Simulation summary

Task: estimate the r²SCAN result for triclinic lithium titanyl phosphate.
Answer: B0 91 GPa

Task: estimate the r²SCAN result for Ca2Pt3Al4Ge (P-4m2, tetragonal).
Answer: R(450 nm) 60 %, R(550 nm) 71 %, R(633 nm) 67 % and R(650 nm) 66 %

Q: What does r²SCAN give for LaNiGa6 (P4/mmm, tetragonal) (remark: metallic, and in good metals electrons carry most of the heat)?
A: The B/G ratio is 1.99, the longitudinal speed of sound is 4.60 km s⁻¹, the transverse acoustic velocity is 2.53 km s⁻¹, the average sound speed v_avg is 2.82 km s⁻¹, the Debye temperature (ΘD) is 320 K and the minimum lattice contribution to the thermal conductivity is 0.78 W/m-K.

Q: What does r2SCAN+rVV10 give for Y2Te3 (P21/m)?
A: The minimum yttrium–tellurium bond distance d_min is 2.97 Å.

Q: What does r2SCAN shifted to the HSE06 gap give for RbNa2PtF8 (P2/m, monoclinic)?
A: The computed offset of the absorption onset above the band gap is 0.06 eV, the optical absorption edge at 10 μm⁻¹ (direct transitions only) is 4.86 eV, the optical absorption coefficient for vertical transitions at a wavelength of 589 nm is 0.00 per μm and the ideal solar conversion efficiency of a 0.5 micron thick PV cell without phonon-assisted absorption is 5.1 %.

Q: What does r²SCAN give for MgFePt2 (P4/mmm, tetragonal)?
A: The electron occupation of the 3d subshell per iron atom is 6.4, the barycentre of the filled part of the Fe 3d band referenced to the Fermi energy is -4.08 eV, the electron occupation of the 5d subshell per platinum atom is 9.2 and the barycentre of the filled part of the Pt 5d band referenced to the Fermi energy is -3.81 eV.

Q: What does r²SCAN give for eta-carbide Mo3Co3C?
A: The Mo 4d projected DOS at the Fermi level (states/eV per Mo atom) is 0.89, the Co 3d projected DOS at the Fermi level (states/eV per Co atom) is 1.03 and the C 2p projected DOS at the Fermi level (states/eV per C atom) is 0.17.

Q: What does r²SCAN give for SrCu6Sn2 (P4/mmm, tetragonal)?
A: The spectral width of the hyperbolic regime is 0.00 eV and the mean ε2 over 800–2500 nm (interband only, no Drude term) is 33.

Q: What does r²SCAN give for Y2Pt2In (Cmmm, orthorhombic)?
A: The ε″ (interband, 0.5 eV) is 56, the ε″ (interband, 0.75 eV) is 35, the ε″ (interband, 1 eV) is 28, the ε″ (interband, 1.25 eV) is 24, the ε″ (interband, 1.5 eV) is 19 and the ε″ (interband, 2 eV) is 14.

Q: What does r²SCAN give for RaRhF5 (Immm)?
A: The ⟨q_Bader⟩(Ra) is 1.79 e, the ⟨q_Bader⟩(Rh) is 1.65 e and the ⟨q_Bader⟩(F) is -0.69 e.

Task: estimate the r²SCAN result for Y3Zr3NbN8 (R-3m).
Answer: stiffness coefficient c11 399 GPa, stiffness coefficient c12 105 GPa, stiffness coefficient c13 105 GPa, stiffness coefficient c33 384 GPa, stiffness coefficient c44 141 GPa and stiffness coefficient c14 -11.9 GPa

Task: estimate the r²SCAN result for CaNiAuSi2 (I-4m2, tetragonal).
Answer: CIELAB lightness 69, CIE 1976 a* coordinate 4, CIELAB b* -3 and C* (CIELAB color) 6

Task: estimate the r2SCAN+rVV10 result for Cs2KGaAs2 (Ibam, orthorhombic).
Answer: average electron effective mass 0.19 m_e

Task: estimate the r²SCAN result for Mg2In4Ga (P1, triclinic).
Answer: minimum indium–gallium bond distance d_min 3.03 Å, minimum magnesium–indium bond distance d_min 3.05 Å and minimum magnesium–gallium bond distance d_min 3.08 Å

Q: What does r²SCAN give for HfTa2Ru (Immm, orthorhombic)?
A: The CIELAB lightness is 81, the CIE 1976 a* coordinate is 1, the CIELAB b* is 0.00 and the C* (CIELAB color) is 1.

Q: What does r2SCAN+rVV10 give for Sn(PF6)F (P1, triclinic)?
A: The shear modulus of elasticity is 15.5 GPa, the Young's modulus of elasticity is 38.8 GPa, the Poisson ratio is 0.25, the ρ is 4.23 g cm⁻³, the bulk modulus (K) is 23.3 GPa and the AU is 1.3.

Q: What does r2SCAN+rVV10 give for Rb3InNp2S6 (C2/m, monoclinic)?
A: The saturation magnetisation μ_0M_s is 0.28 T.

Q: What does r2SCAN+rVV10 give for C9H8O4 (P-1, triclinic)?
A: The V/N is 9.4 Å^3/atom.
When it is measured, the volume is 10.05 Å³/atom (150 K, diffraction).

Q: What does r²SCAN give for TmCuAs2 (P4/nmm, tetragonal)?
A: The mean atoms-in-molecules (AIM) basin volume for Tm is 14.8 Å^3, the mean atoms-in-molecules (AIM) basin volume for Cu is 12.7 Å^3 and the mean atoms-in-molecules (AIM) basin volume for As is 22.4 Å^3.

Q: What does r²SCAN give for SrAu2In2 (I4/mmm, tetragonal)?
A: The R(450 nm) is 50 %, the R(550 nm) is 68 %, the R(633 nm) is 70 % and the R(650 nm) is 69 %.

Q: What does r²SCAN give for Y2CoAl8 (P4/mmm, tetragonal)?
A: The mean ε2 over 800–2500 nm (interband only, no Drude term) is 25.

Task: estimate the r2SCAN+rVV10 result for Sr2IBrF2 (P4mm).
Answer: V/N 23.8 Å^3/atom

Q: What does r2SCAN+rVV10 give for C9H13N5O6 (P-1, triclinic)?
A: The electron occupation of the 2p subshell per nitrogen atom is 3.2 and the mean energy of the filled nitrogen 2p states measured from the valence band edge is -6.10 eV.

Task: estimate the HSE result for C8H12O8Si (P-421c).
Answer: computed Eg 6.52 eV